Calculated properties

Gd2Si2O7 [P2_1/c] by r2SCAN meta-GGA => V/N 11.9 Å³ per atom [experiment: Gd2Si2O7 (P-1): volume 12.29 Å³/atom (diffraction)]
WFe5Al2 [R-3m] by revTPSS => V/N 11.6 Å³ per atom
NiHf3Se6 [P6_3cm] by r²SCAN+rVV10 => V/N 22.3 Å³ per atom
BiSnTe4 [P-3m1] by r2SCAN meta-GGA => V/N 34.6 Å³ per atom
MgAu2O4 [I4_1/a] by r2SCAN meta-GGA => V/N 11.8 Å³ per atom
Y5PtAu4Ga30 [P4/m] by r2SCAN meta-GGA => V/N 19.0 Å³ per atom
YCuTe2 [P3m1] by HSE06 hybrid DFT => V/N 28.5 Å³ per atom
SrAuO2 [C2/m] by r2SCAN meta-GGA => V/N 15.8 Å³ per atom